Calculated properties

Within PET-OMat (a learned potential that was trained on PBE), at its own relaxed structure and not DFT's, Rh2VSn (space group I4/mmm, tetragonal) is found to have a cell volume per atom of 15.4 Å³ per atom. As measured, it has a volume of 15.04 Å³/atom (diffraction).
Ru3Sn7 (space group Im-3m, cubic) was studied in HSE06 hybrid DFT, where its cell volume per atom equals 20.4 Å³ per atom. Experimentally, it has a volume of 20.46 Å³/atom (293 K, diffraction).
Within vdW-DF3-opt2, Sc2Co (space group I4/mcm) is found to have a cell volume per atom of 18.0 Å³ per atom. When Sc2Co (I4/mcm) is measured, the volume is 19.04 Å³/atom (diffraction).
Cs2CuCl4 (space group Pnma) was studied in HSE06 hybrid DFT, where its cell volume per atom equals 34.7 Å³ per atom. Experiment gives it a volume of 32.85 Å³/atom (diffraction).
pyrite-type MnSe2 was studied in PBE+D3 (remark: D3 may have made this false), where its cell volume per atom equals 18.6 Å³ per atom. In the lab, it shows a volume of 22.02 Å³/atom (diffraction).
wurtzite BeO was studied in BLYP, where its cell volume per atom equals 7.1 Å³ per atom. When it is measured, the volume is 6.90 Å³/atom (diffraction).
ICl (space group P21/c, monoclinic) was studied in SCAN, where its cell volume per atom equals 35.7 Å³ per atom. When it is measured, the volume is 35.72 Å³/atom (diffraction).
Within r2SCAN-L, rhombohedral TiF3 (space group R-3c, rhombohedral) is found to have a cell volume per atom of 14.1 Å³ per atom. In the lab, TiF3 (R-3c) shows a volume of 14.53 Å³/atom (diffraction).
Within MS2, corundum-type Mg4Ta2O9 (space group P-3c1) is found to have a cell volume per atom of 10.7 Å³ per atom. As measured, Mg4Ta2O9 (P-3c1) has a volume of 10.82 Å³/atom (diffraction).
Cs2SnI6 (space group Fm-3m, cubic) was studied in vdW-DF3-opt2, where its cell volume per atom equals 42.9 Å³ per atom. Experimentally, it has a volume of 43.67 Å³/atom (293 K, diffraction).
Within HSEsol, CuN3 (space group I41/a) is found to have a cell volume per atom of 14.4 Å³ per atom.
Within DFT-LDA, Ag2In2GeSe6 (space group Cc, monoclinic) is found to have a cell volume per atom of 24.5 Å³ per atom. Measurements on it find a volume of 25.76 Å³/atom (diffraction).
Within r2SCAN+D3, Rb2ZrF6 (space group P-3m1, trigonal) is found to have a cell volume per atom of 16.9 Å³ per atom. Measurements on it find a volume of 17.60 Å³/atom (diffraction).
Pb5S2I6 (space group C2/m) was studied in DFT (PBEsol), where its cell volume per atom equals 35.0 Å³ per atom. In the lab, it shows a volume of 35.26 Å³/atom (diffraction).
Within MACE-MPA-0 (a learned potential that was trained on PBE), at its own relaxed structure and not DFT's, C15 TaCo2 (space group Fd-3m, cubic) is found to have a cell volume per atom of 12.8 Å³ per atom. As measured, it has a volume of 12.59 Å³/atom (diffraction).
Within r2SCANh, K2B4O7 (space group P-1, triclinic) is found to have a cell volume per atom of 11.9 Å³ per atom. As measured, it has a volume of 11.92 Å³/atom (diffraction).
phase II CsNO3 was studied in vdW-DF2, where its cell volume per atom equals 18.5 Å³ per atom. When CsNO3 (P31) is measured, the volume is 17.70 Å³/atom (diffraction).
Cr2GeC MAX phase (space group P63/mmc, hexagonal) was studied in HSEsol, where its cell volume per atom equals 12.0 Å³ per atom.
EuCd2P2 (space group P-3m1, trigonal) was studied in DFT (PBEsol), where its cell volume per atom equals 21.9 Å³ per atom.
Within HSEsol, Cu3N (space group Pm-3m) is found to have a cell volume per atom of 13.4 Å³ per atom. Experiment gives it a volume of 13.87 Å³/atom (diffraction).
tetragonal TlSe (space group I4/mcm) was studied in BLYP, where its cell volume per atom equals 34.3 Å³ per atom. In experiments on it, the volume is 28.02 Å³/atom (diffraction).
Within vdW-DF3-opt2, SrC2-I is found to have a cell volume per atom of 18.6 Å³ per atom. When it is measured, the volume is 19.09 Å³/atom (diffraction).
Within r2SCAN meta-GGA, Tl2Cu2SnS4 (space group Ibam, orthorhombic) is found to have a cell volume per atom of 23.0 Å³ per atom. In experiments on it, the volume is 22.58 Å³/atom (175 K, diffraction).
cubic Rb2SnBr6 was studied in rVV10, where its cell volume per atom equals 33.8 Å³ per atom.
Within r2SCAN meta-GGA, AgIO3 (space group Pca21, orthorhombic) is found to have a cell volume per atom of 15.7 Å³ per atom. As measured, AgIO3 (Pca21) has a volume of 15.94 Å³/atom (diffraction).
Within HSE06 hybrid DFT, Magnéli phase V4O7 is found to have a cell volume per atom of 10.1 Å³ per atom. Measurements on it find a volume of 10.04 Å³/atom (diffraction).
Within r2SCANh, TiN is found to have a cell volume per atom of 9.4 Å³ per atom. Measurements on it find a volume of 9.49 Å³/atom (diffraction).
Li2WO3(TeO3) (space group P21/c, monoclinic) was studied in optB88-vdW, where its cell volume per atom equals 12.3 Å³ per atom. In experiments on it, the volume is 12.21 Å³/atom (293 K, diffraction).
Within r2SCAN0, C15 ScAl2 is found to have a cell volume per atom of 17.9 Å³ per atom.
Within LAK, fluorite-type AuGa2 is found to have a cell volume per atom of 20.0 Å³ per atom. Experiment gives it a volume of 18.57 Å³/atom (diffraction).
Within HSE06 hybrid DFT, rock-salt LiBr is found to have a cell volume per atom of 20.5 Å³ per atom. In the lab, LiBr (Fm-3m) shows a volume of 20.81 Å³/atom (diffraction).
Li(H2SeO3)(HSeO3) (space group Pc, monoclinic) was studied in r2SCAN+D3, where its cell volume per atom equals 10.5 Å³ per atom. In the lab, Li(H2SeO3)(HSeO3) (Pc) shows a volume of 10.82 Å³/atom (diffraction).